Crystal  Symmetry  Functional  Peak proportion of atoms other than oxygen and hydrogen passing into solution or the gas phase in the −0.7 to 0.7 V window at pH 1 [%]  V(O-containing solid products)/V(parent) at maximum ΔG_pbx over −0.7 to 0.7 V, pH 1  Highest energy above the Pourbaix hull at pH 1 for potentials from −0.7 to 0.7 V [eV per atom]
Cu₂MoSe₄  P-42c, tetragonal  a Pourbaix diagram (r²SCAN+rVV10, with tabulated energies of ions and oxides)  100  0.0  0.54
HgIn₂Se₄  P3m1, trigonal  a Pourbaix diagram (r²SCAN+rVV10, with tabulated energies of ions and oxides)  86  0.0  0.66
macedonite (PbTiO₃)  -  a Pourbaix diagram (r²SCAN, with tabulated energies of ions and oxides)  100  0.0  0.47
defect chalcopyrite HgGa2Se4  I-4  a Pourbaix diagram (r²SCAN, with tabulated energies of ions and oxides)  86  0.0  0.65
TlGaO₂  P4₁2₁2, tetragonal  a Pourbaix diagram (r²SCAN, with tabulated energies of ions and oxides)  100  0.0  0.45
Bi₂ThO₃Se₂  P4/nmm, tetragonal  a Pourbaix diagram (r²SCAN, with tabulated energies of ions and oxides)  100  0.0  0.61